Simulation summary

The (101) surface of Nb4BSi (space group P4/mcc) (3.8 Å film) was studied in DFT-HSE06, where its theoretical band-gap energy equals 0.00 eV. Within DFT-r2SCAN, MoP2 (space group Cmc21) is found to have a theoretical band-gap energy of 0.00 eV. Experiment gives it a band gap of 0 eV (orthorhombic Cmc21, metallic, no gap). Within DFT-HSE06, the (110) surface of Sc3PdNi2 (space group P4/mmm) (9.0 Å film) is found to have a theoretical band-gap energy of 0.00 eV. Mg3S2Se (space group Cm) was studied in HSEsol, where its theoretical band-gap energy equals 3.86 eV. BaRh2Zn (space group R-3m) was studied in DFT-r2SCAN, where its theoretical band-gap energy equals 0.00 eV. half-Heusler CePtBi was studied in DFT-r2SCAN, where its theoretical band-gap energy equals 0.00 eV. SrRh2As2(001) (space group P21/c, no. 14) (4.2 Å thin film) was studied in DFT-r2SCAN, where its theoretical band-gap energy equals 0.00 eV. Within r²SCAN+SOC, LaPt2PdSi2(10-10) (space group P-3m1, no. 164) (10.9 Å thin film) is found to have a theoretical band-gap energy of 0.00 eV.